Calculated properties

DFT (PBEsol) run on tetragonal AlAu2GaS4 (space group I-4, no. 82) finished: lowest q = 0 optical phonon frequency ν_opt (minus sign if imaginary) = -28.63 cm-1
CHGNet 0.3.0 (machine-learned potential) run on CsK3H4 (space group I4/mmm), at 1.5 GPa finished: volume = 23 Å^3/atom
DFT-LDA run on orthorhombic Al2BP3 (space group Imm2, no. 44), under biaxial strain of +1.5% in the (001) plane finished: computed direct gap Eg,dir = 0.990 eV
DFT (PBEsol) run on Mg2Zn3Se5 (space group I-4m2) finished: θD from elastic constants = 254.2 K
HSE06 hybrid DFT run on triclinic BrI5LiNa2Y (space group P1, no. 1) finished: computed electronic band gap = 4.4 eV
PET-OMAD-S (machine-learned potential) run on trigonal GaIn2Sb3 (space group P3m1, no. 156) finished: incompressibility = 43 GPa
r²SCAN+D4 run on trigonal CdI6Sr2 (space group P-31m, no. 162) finished: direction-averaged hole mass mh (harmonic mean) = 0.832 m_0
revTPSS run on cubic HfMgNiZn (space group F-43m, no. 216) finished: DOS within ~0.2 eV of EF = 0.529 states/eV per atom, average Fermi velocity = 3.946 10⁵ m/s
r2SCAN meta-GGA run on orthorhombic CaLuNO (space group Pmma, no. 51) finished: volume = 16 Å^3/atom
DFT-LDA run on B2 titanium aluminide (space group Pm-3m, no. 221) (remark: doubtful: it includes the strain energy of another functional's geometry) finished: E − E(P4/mmm) = 140.5 meV/atom
DFT (PBEsol) run on tetragonal RhVZn (space group P4/nmm, no. 129), under biaxial strain of -2% in the (001) plane (remark: without LO-TO splitting) finished: highest Γ-point phonon frequency = 350 cm-1
DFT (PBEsol) run on rhombohedral zinc(II) oxide (space group R3m, no. 160), +1.5% uniaxial deformation along [0001] finished: volume = 12 Å^3/atom; vs measured: unstrained ZnO (P63mc): volume = 11.80 Å³/atom (diffraction)
r2SCAN meta-GGA run on HfTiSnO6 (space group P312), at 4.5 GPa finished: static dielectric constant ε0 = 28
DFT-LDA run on Ge2S3Se (space group Pm), +2% biaxial strain in the (100) plane (remark: without LO-TO splitting) finished: highest Γ-point phonon frequency = 361 cm-1
SOGGA11 run on rhombohedral FHOZn (space group R3m, no. 160), input geometry with Cm symmetry finished: computed electronic band gap = 3.7 eV; vs measured: FHOZn (Pna21): optical gap = 3.6 eV (298 K, direct transition assumed in Tauc analysis, UV-Vis Tauc plot)
PET-MAD-S 1.6 (machine-learned potential) run on TiMoGeC3 (space group P3m1), +1.6% biaxial strain in the (0001) plane (remark: without LO-TO splitting) finished: highest Γ-point phonon frequency = 702 cm-1
r²SCAN0 run on monoclinic ClF2Rb (space group C2/m, no. 12) finished: computed electronic band gap = 6.6 eV
HSE06 hybrid DFT run on V2AlC MAX phase (space group P63/mmc), +4.5% uniaxial strain along [1-100], other dimensions held finished: DOS within ~0.2 eV of EF = 0.461 states/eV per atom, energy relative to the unstrained structure = 24.20 meV/atom, σ (uniaxial, tension positive) = 14.09 GPa
r2SCAN meta-GGA run on BaRaCaSeO6 (space group F-43m) finished: volume = 14 Å^3/atom
PET-MAD-S 1.6 (machine-learned potential) run on monoclinic Ca4SSe4Sr2Te (space group C2, no. 5) finished: isotropic aggregate VS = 2.817 km s⁻¹, θD from elastic constants = 305.2 K
GAM run on α-yttrium sulfide fluoride finished: static dielectric constant ε0 = 21
HSE12 run on ZrTi4MoN6 (space group P3m1) finished: DOS within ~0.4 eV of EF = 0.332 states/eV per atom
mBEEF run on tetragonal BeMg2Se4Zn (space group I-42m, no. 121) finished: computed electronic band gap = 3.2 eV
CHGNet 0.3.0 (machine-learned potential) run on trigonal CSi3 (space group P-3m1, no. 164), +3% uniaxial deformation along [11-20] (remark: doubtful: it relaxed to a cell whose proportions differ from the given one's by over 8%) finished: lowest q = 0 optical phonon frequency ν_opt (minus sign if imaginary) = 38.48 cm-1
r2SCAN meta-GGA run on Cu2ScAlO4 (space group R-3m), 2 + 2 superlattice finished: volume = 11 Å^3/atom
DFT-LDA run on monoclinic Al3As2Ga4N5 (space group Cm, no. 8) (remark: doubtful: it includes the strain energy of another functional's geometry) finished: E_f = -0.7 eV per atom
r2SCAN meta-GGA run on monoclinic Ni3Sn4 (space group C2/m, no. 12), under 20 GPa pressure finished: cell length a = 11.65 Å, b lattice parameter = 3.886 Å, unit cell dimension c = 5.013 Å, ρ_calc = 9.911 g/cm^3, average nearest-neighbor distance ⟨dNN⟩ = 2.482 Å, shortest Ni nearest-neighbour distance = 2.435 Å; vs measured: Ni3Sn4 (C2/m): a = 12.214, b = 4.06, c = 5.219 Å (diffraction, on the paper's own axes); Ni3Sn4 (C2/m) at ambient pressure: density = 8.65 g/cm³ (298 K)
HSE06 hybrid DFT run on rhombohedral Mg2SeTe (space group R3m, no. 160) finished: computed direct gap Eg,dir = 2.598 eV
HSEsol run on orthorhombic AgNi5 (space group Pmmm, no. 47), at the lattice parameters of AgCu5 finished: computed electronic band gap = 0.0 eV
PET-OMat-S (machine-learned potential) run on hexagonal IrPd (space group P-6m2, no. 187) finished: incompressibility = 239 GPa
r²SCAN+rVV10 run on Mo2SSeTe2 (space group R3m) finished: E_f = -0.6 eV per atom
HSE06 hybrid DFT run on tetragonal Au4Si (space group I-42m, no. 121), -3% uniaxial deformation along [110] finished: volume = 18 Å^3/atom